Experiment gives Fe (Im-3m) at ambient pressure a shear modulus of 82 GPa (polycrystal, electrolytic). Experiment gives Fe (α, Im-3m) at ambient pressure a Young's modulus of 200 GPa. Experiment gives Fe (α, bcc, Im-3m) at ambient pressure a Poisson's ratio of 0.29. Calculations on Fe (iron) [Fm$\bar{3}$m] (at 2.5 gigapascals) with PET-OMAD-S (machine-learned potential) yield a shear modulus (Hill average) of 204.0 GPa, a Young's modulus (Hill average) of 503.3 GPa, an elastic constant C11 of 513.3 GPa, an elastic constant C12 of 215.2 GPa, an elastic constant C44 of 251.8 GPa and a Poisson's ratio (Hill average) of 0.233.
With LDA, we obtain for Ni$_{3}$Al (trinickel aluminide) [I4/mmm] a volume of 10.6 Å³ per atom.
Calculations on Ga3In2Bi5 [I-4m2] with LDA yield an energy of formation of 0.02 eV per atom.
Calculations on Pd$_{2}$CuAu intermetallic [P4/mmm] with PET-OMat-S (machine-learned potential) yield a bulk modulus of 149 GPa.
Calculations on CoSnCl$_{5}$F [P1] (at 0.5 gigapascals) with r2SCAN+rVV10 yield a largest spin moment on one atom of 2.601 μB.
Calculations on RbCa$_{4}$P$_{2}$As [P4/mmm] with PET-OMat-S (machine-learned potential) yield a volume of 34.3 Å³ per atom.
Calculations on L10 NiFe (sheared by +3.6% between the [001] and [100] axes) with HISS yield a calculated band gap of 0.00 eV.
Calculations on hafnium tin sulfide (Hf$_{2}$SnS$_{6}$) [P$\bar{3}$m1] with mBEEF yield a calculated band gap of 1.50 eV.
With WC, we obtain for ordered Rb$_{0.5}$Na$_{0.5}$MgSb [P4mm] (at the lattice parameters of RbNaMg$_{2}$As$_{2}$) a calculated smallest direct gap of 1.131 eV.
Experimentally, SiO2 (low quartz, P3121) has a Debye temperature of 574 K (from elastic constants, from averaged shear and compressional velocities). Calculations on SiO$_{2}$ (silica) [Pna2$_{1}$] with r2SCAN yield an elastic Debye temperature of 525.1 K.
Calculations on lanthanum rhodium gallium germanide (LaRh$_{2}$GaGe) [I4mm] with HSE06 (remark: without LO-TO splitting) yield a top optical phonon of 264 cm⁻¹.
Calculations on ordered Si$_{0.25}$Ge$_{0.75}$O$_{2}$ [P$\bar{4}$] ((001) in-plane biaxial strain of -2.4%) with r2SCAN (remark: without LO-TO splitting) yield a top optical phonon of 1048 cm⁻¹.
Calculations on CuAl$_{3}$ intermetallic [Pm$\bar{3}$n] with PBEsol yield a density of states within about 0.2 eV of the Fermi level of 0.399 states/eV per atom.
Calculations on L12 TiCo3 [Pm-3m] (-3.6% biaxial strain in the (111) plane) with PBEsol (remark: doubtful: the cells may be in different spin or electronic states, so their differences needn't come from the stated change) yield a lowest optical phonon at the zone centre (negative if imaginary) of 202.6 cm⁻¹.
With AM05, we obtain for ScGaO2Se [P4mm] (remark: doubtful) a mean electronic relative permittivity of 6.253 and a long-wavelength refractive index (mean over directions) of 2.501.
Calculations on cesium aluminum silicide (CsAlSi) [P$\bar{6}$m2] with AM05 yield an energy of formation of -0.03 eV per atom.
Calculations on Sr$_{2}$GeO$_{4}$ (strontium orthogermanate) [Fddd] with r2SCAN yield a volume of 16.0 Å³ per atom.
With v2-sregTM, we obtain for B$_{3}$NP$_{2}$ [Imm2] (under uniaxial strain of +3.6% in the [001] direction) a calculated band gap of 0.81 eV.
With PBEsol, we obtain for Ti$_{4}$WZn$_{3}$ intermetallic [P4/mmm] an elastic constant C33 of 168.9 GPa, an elastic constant C44 of 86.35 GPa, a Poisson's ratio (Hill average) of 0.307, a longitudinal speed of sound in a polycrystal of 5.301 km/s, a transverse speed of sound in a polycrystal of 2.796 km/s and an elastic Debye temperature of 375.9 K.
With r2SCAN, we obtain for AlBN2 [P-4m2] (+1.5% biaxial strain in the (110) plane) a lowest optical phonon at the zone centre (negative if imaginary) of 432.1 cm⁻¹, a mean lattice thermal conductivity at 300 K of 79.94 W/(m K), a lattice thermal conductivity across the c axis at 300 K of 85.59 W/(m K) and a mean lattice thermal conductivity at 300 K with a single isotope of each element of 81.89 W/(m K).
With r2SCAN, we obtain for ScYN2 [Pmm2] a volume of 13.1 Å³ per atom.
With BEEF-vdW, we obtain for TaTe$_{4}$ (tantalum tetratelluride) [P4/mcc] (sheared by +3.38% between the [110] and [001] axes) an energy relative to the unstrained cell of 1.348 meV/atom and a shear stress of 0.432 GPa.
With r2SCAN, we obtain for ordered Ba$_{0.5}$Ca$_{0.5}$F [R$\bar{3}$m] a lattice constant a of 4.383 Å, a lattice constant c of 18.97 Å, a density of 3.400 g/cm³ and a mean distance to the nearest neighbour of 2.366 Å.
Calculations on scandium nitride (Sc$_{2}$N) [P6$_{3}$mc] with mBEEF yield a volume of 16.3 Å³ per atom.
Calculations on Sn$_{4}$TiS$_{4}$Se$_{6}$ [P3m1] with SevenNet-l3i5+D3(BJ) (machine-learned potential) yield a volume of 23.6 Å³ per atom.
With PET-OMat-S (machine-learned potential), we obtain for Ta$_{7}$Mo intermetallic [Cmmm] ((010) in-plane biaxial strain of -2.4%) a lowest optical phonon at the zone centre (negative if imaginary) of 89.98 cm⁻¹.
Calculations on Na$_{2}$ZnSnSe$_{3}$S [Cm] with PBEsol yield a bulk modulus of 34 GPa.
With PBEsol, we obtain for VTi$_{3}$Si$_{2}$Ge$_{2}$ [Pm] (remark: without LO-TO splitting) a top optical phonon of 408 cm⁻¹.
With N12-SX, we obtain for ordered In$_{0.8}$Ga$_{0.2}$P$_{0.8}$Sb$_{0.2}$ [Imm2] (at 4.5 gigapascals) a calculated band gap of 1.29 eV.
In the lab, unstrained FeB (Pnma) shows an ordered moment of 1.1 μB (for Fe, 4 K, magnetisation). Calculations on FeB (iron monoboride) [Cmcm] ((001) biaxial strain, ε$_{∥}$ = +2.4%, ε$_{⊥}$ = 0) with HSE06 (remark: doubtful: the cells may be in different spin or electronic states, so their differences needn't come from the stated change) yield a density of states within about 0.2 eV of the Fermi level of 0.206 states/eV per atom, a spin polarisation near the Fermi level of -23.99 %, a largest spin moment on one atom of 3.049 μB, an energy relative to the unstrained cell of 0.058 meV/atom and a mean in-plane stress, positive in tension of 5.856 GPa.
Calculations on MnLi$_{5}$ intermetallic [Cmmm] with HSEsol (remark: not the ground state; doubtful: it relaxed to a cell whose proportions differ from the given one's by over 8%) yield a calculated band gap of 0.00 eV.
When K2NaAlF6 (Fm-3m) is measured, the highest zone-centre phonon is 590 cm⁻¹ (infrared band). Calculations on elpasolite dipotassium sodium hexafluoroaluminate with PBEsol (remark: without LO-TO splitting) yield a top optical phonon of 588 cm⁻¹.